DFT results

Compound & Symmetry & Case & Method & Remark & Result & measured \\
\hline
Te2Se & P63mc & -1.5% uniaxial strain along [0001] & r²SCAN+rVV10 & - & mean electron mass 0.11 m_e & - \\
ordered In0.625Ga0.375As & No. 25 & Pmm2 order with 38% unlike pairs & SevenNet-l3i5 (machine-learned potential) & - & shear modulus (Hill average) 23.96 GPa; Young's modulus (Hill average) 62.23 GPa; Poisson's ratio (Hill average) 0.298; Vickers hardness (empirical estimate) 3.619 GPa; longitudinal speed of sound in a polycrystal 3.990 km/s; transverse speed of sound in a polycrystal 2.139 km/s & - \\
C13H11Br2N2Sb & No. 8 & +1% biaxial strain in the (001) plane & PBEsol & doubtful: the cell may not be fully relaxed & mean electron mass 3.49 m_e & - \\
Li2 Mg1 Sn1 Te4 & No. 82 & - & rSCAN & - & computed band gap 1.57 eV & - \\
AgLa2O3H & Immm & - & WC & - & volume 14.2 Å³/atom & - \\
Cu2 Sb1 Zr1 & No. 194 & - & r²SCAN & doubtful: the cell is unstable against strain in DFT & elastic constant C11 120.4 GPa; elastic constant C12 182.2 GPa; elastic constant C13 70.04 GPa; elastic constant C33 192.9 GPa; elastic constant C44 25.31 GPa & - \\
F6 N1 Nb1 O2 & No. 12 & on the lattice of VNO2F6 & r²SCAN+D3(BJ) & doubtful & mean distance to the nearest neighbour 1.670 Å; mean distance from the Nb site to its 6 nearest neighbours 1.902 Å & - \\
Ge2 Pb3 Sn2 & No. 160 & - & PET-OMAD-S (machine-learned potential) & without LO-TO splitting & top optical phonon 224 cm-1 & - \\
CuAgHgSnTe4 & I-4 & +2.25% biaxial strain in the (001) plane & BEEF-vdW & - & volume 35.0 Å³/atom & - \\
Ag2 Au9 Co1 & No. 12 & - & mBEEF & doubtful: it includes the strain energy of another functional's geometry & energy of formation -0.01 eV/atom & - \\
K2 Li4 O6 U1 & No. 164 & - & r²SCAN+D3(BJ)-ATM & doubtful & mean electron mass 6.52 m_e & - \\
Au1 Br7 Rb2 & No. 139 & - & MS-PBEl & doubtful: it includes the strain energy of another functional's geometry & energy of formation -0.86 eV/atom & - \\
Cd1 Pb3 S4 & No. 166 & - & GW (G0W0 from r²SCAN) & - & computed band gap 1.02 eV & - \\
C12H12Br4CuN2 & No. 2 & - & r²SCAN+rVV10 & - & volume 12.0 Å³/atom & volume 12.62 Å³/atom (120 K, diffraction) \\
Nb5 Ta2 & No. 139 & - & PET-MAD-S 1.6 (machine-learned potential) & - & energy of formation 0.00 eV/atom & - \\
Hg1 S1 Se1 Zn1 & No. 160 & -3% biaxial strain in the (0001) plane & PET-MAD-S 1.6+D3(BJ) (machine-learned potential) & without LO-TO splitting & top optical phonon 286 cm-1 & - \\
C14H14N4O4 & No. 2 & at 4 GPa & PET-MAD-S 1.6+D3(BJ) (machine-learned potential) & - & lowest optical phonon at the zone centre (negative if imaginary) 100.5 cm⁻¹ & - \\
Li2Se (lithium selenide) & No. 224 & - & HSE06 & - & volume 27.5 Å³/atom & Li2Se (Fm-3m): volume 18.05 Å³/atom (diffraction) \\
In2 Ni2 Pd1 & No. 156 & - & PBEsol & without LO-TO splitting & top optical phonon 263 cm-1 & - \\
C6H6N2OS2 & No. 4 & - & r²SCAN+D3(BJ) & - & hole mass (harmonic mean over directions) 4.265 m_e & - \\
Na2 S4 Sn1 Zn1 & No. 121 & - & PET-MAD-S 1.6 (machine-learned potential) & - & shear modulus (Hill average) 9.10 GPa; Young's modulus (Hill average) 25.43 GPa; elastic constant C11 48.81 GPa; elastic constant C12 42.88 GPa; elastic constant C13 29.59 GPa; elastic constant C33 68.39 GPa & - \\
CaAgAs & P-6m2 & - & r²SCAN & - & bulk modulus 60 GPa & - \\
Mg1 Mn2 O8 & No. 164 & - & DD-RSH-CAM & - & computed band gap 4.46 eV & - \\
Al1 As1 Se1 Zn1 & No. 160 & - & PET-OMat-S (machine-learned potential) & - & energy of formation -0.60 eV/atom & - \\
Cd1 Hg1 Mg1 Pb1 Se4 & No. 82 & - & r²SCAN & - & volume 30.8 Å³/atom & - \\
CI4 (carbon tetraiodide) & No. 121 & - & DD-r²SCANH+SOC & - & computed smallest direct gap 2.906 eV; median energy of the optical transitions 8.483 eV & - \\
S3 Y8 & No. 166 & - & SevenNet-0 (machine-learned potential) & - & bulk modulus 56 GPa & - \\
NpCuAsO & P4/nmm & - & MACE-MPA-0 (machine-learned potential) & without LO-TO splitting & top optical phonon 386 cm-1 & - \\
NbF4 & I4/mmm & - & r²SCAN+D3(BJ) & - & volume 13.1 Å³/atom & - \\
Au1 Fe1 Sb4 & No. 10 & - & PBEsol & - & density of states within about 0.2 eV of the Fermi level 0.477 states/eV per atom & - \\
Al1 Hf2 O1 & No. 194 & - & WC & - & lowest optical phonon at the zone centre (negative if imaginary) 59.65 cm⁻¹ & - \\
CaAuCd3 & I4mm & - & r²SCAN & - & volume 23.9 Å³/atom & - \\